barium mercury oxide (BaHgO2) (R-3m, #166), (11-20) slab, 8.4 Å thin film by PBEsol+D3(BJ) -> electron affinity 1.35 eV
CsCl-type CsBr by PBEsol -> highest zone-centre vibration of the computed cell 80.41 cm⁻¹
Ta2AsP (Imm2), (010) surface, 6.8 Å film by r2SCAN -> density of states within about 0.2 eV of the Fermi level 0.443 states/eV per atom
Ge4S2SeTe (Pm), Bi substituting for Te, 1 in 4 by r2SCAN+rVV10 -> lattice constant a 4.504 Å, lattice constant b 3.782 Å, lattice constant c 11.15 Å, mean distance from the doped site to its 3 nearest neighbours 2.790 Å, change in volume per atom 0.296 %
Ga3AlAsSb3 (R3m, #160), biaxially strained by -1.5% in the ordered crystal's own (0001) plane by PBEsol -> lattice constant a 4.187 Å, lattice constant c 41.90 Å
cristobalite-type GeO2 (0 0 1) surface (P4_12_12, #92), 14.4 Å thin film by PBEsol -> surface energy 1.54 J/m2
cubic Ag2O (1 1 1) surface (Pn-3m, #224), 10.9 Å thin film by r2SCAN -> ionization potential 5.06 eV
Co-Cu-Al compound CoCuAl2 (P4/mmm, #123), (1 1 0) slab, 10.2 Å thin film by PBEsol -> density of states within about 0.2 eV of the Fermi level 0.479 states/eV per atom, largest spin moment on one atom 0.564 μB
Au, (311) film, about 12 Å thick by PBEsol -> density of states within about 0.2 eV of the Fermi level 0.305 states/eV per atom
monoclinic InSe, 2D slab, 2-layer by PBE+D3(BJ) -> electron affinity 3.99 eV [experiment: InSe (layered, R3m): electron affinity = 4.45 eV (few layers)]
Cd2Hg3SeTe4 (1 0 0) surface (Imm2, #44), 4.6 Å thin film by LAK -> ionization potential 5.27 eV
ZrSSe (C2/m, #12), 2D slab, 2-layer by LDA -> ionization potential 6.06 eV
thallium oxide (Tl2O) (R-3m, #166), 2D slab, 1-layer-thick film by PBE+D3(BJ) -> electron affinity 3.79 eV
NaCrS2 (P-3m1) by HSE03 -> largest spin moment on one atom 3.091 μB [experiment: NaCrS2 (O3-type layered, rhombohedral, R-3m): ordered moment = 3 μB (for Cr, quoted experimental value)]
Sb2AsClBr2 (Pmn21), sheet, 1 layer by PBEsol+D3(BJ) (remark: doubtful: the cell's symmetry or starting geometry may have kept it from a lower structure) -> electron affinity 4.37 eV
titanium manganese iridium bromide (TiMnIr2Br12) (C2, #5) by vdW-DF-cx -> hole mass (harmonic mean over directions) 1.472 m_e, largest spin moment on one atom 4.335 μB, energy of mixing from TiIrBr6 and MnIrBr6 in the C2/c structure -32.91 meV/atom
B20 RhSi (P213), neutral Si vacancy, 32-atom cell, Si-rich by r2SCAN -> formation energy 1.91 eV
skippenite (Bi2Se2Te), 2D slab, 3-layer by PBE+D3(BJ) -> cleavage energy 0.43 J/m2
WMoSi4 (Cmme), (110) surface, 3.9 Å film by rSCAN -> work function 5.02 eV
GaAlNP (Pmm2, #25), selenium-on-phosphorus substitution, 1-in-8 replacement by PBE -> lattice constant a 3.503 Å, lattice constant b 3.593 Å, lattice constant c 4.976 Å, mean distance from the doped site to its 4 nearest neighbours 2.449 Å, change in volume per atom 0.952 %
lutetium indium aluminum arsenide (Lu2InAl2As) (Amm2, #38) by PBE -> bulk modulus 72 GPa
vanadium chromium silicide (V5CrSi2) (P-4m2, #115) by SevenNet-0 (machine-learned potential) -> shear modulus (Hill average) 56.57 GPa, Young's modulus (Hill average) 155.0 GPa, highest zone-centre vibration of the computed cell 289.6 cm⁻¹, energy of mixing from V3Si and Cr3Si in the Pm-3n structure -19.60 meV/atom, Poisson's ratio (Hill average) 0.370, longitudinal speed of sound in a polycrystal 6.816 km/s
ordered GaP0.5As0.5 (11-20) surface (R3m, #160), 9.7 Å thin film by PBE -> ionization potential 4.96 eV
GeSi11 (Cm, #8), neutral silicon vacancy (site 9 of 11), supercell size: 36 atoms by PBEsol (remark: doubtful: the moment doesn't fit the electron count, so bands are partly filled on this k-mesh) -> net spin moment of the cell 0.500 μB, largest spin moment on one atom 0.080 μB
zinc-blende GaP (F-43m), (110) surface, 17.5 Å film by HSE06@PBE -> calculated smallest direct gap 2.418 eV [experiment: bulk GaP (zincblende, F-43m): smallest direct gap = 2.78 eV (300 K)]
ordered AlAs0.25Sb0.75 (I-42m, #121), lead-on-aluminum substitution, x_Pb = 6.25% by r2SCAN -> lattice constant a 6.103 Å, lattice constant c 12.18 Å, mean distance from the doped site to its 4 nearest neighbours 2.904 Å, change in volume per atom 2.182 %
GeHfSiN4 (P2_1/m, #11) by PBE (remark: doubtful) -> hole mass (harmonic mean over directions) 1.678 m_e
MoPI (P6_3mc, #186), 2D slab, 5-layer by PBE+D3(BJ) -> mean distance to the nearest neighbour 2.550 Å, height between the outermost atoms 28.32 Å, mean spacing of the layers 6.202 Å
GeCr2SiSe6, neutral Ge-on-Cr antisite in a sheet, 30-atom cell, from the pure elements by r2SCAN+rVV10 (remark: doubtful: it includes the strain energy of another functional's geometry) -> formation energy 1.86 eV
hafnium titanium tin sulfide (Hf2TiSnS8) (Pm, #6), 2D slab, 1-layer-thick film by SevenNet-0 (machine-learned potential) (remark: doubtful: it includes the strain energy of another functional's geometry) -> formation energy -1.20 eV/atom
In2AlP2As (11-20) surface (P3m1, #156), 4.2 Å thin film by PBE -> electron affinity 3.58 eV
SnGe2SeTe2 (0 1 0) surface (Cm, #8), 10.4 Å thin film by PW91 -> calculated band gap 0.42 eV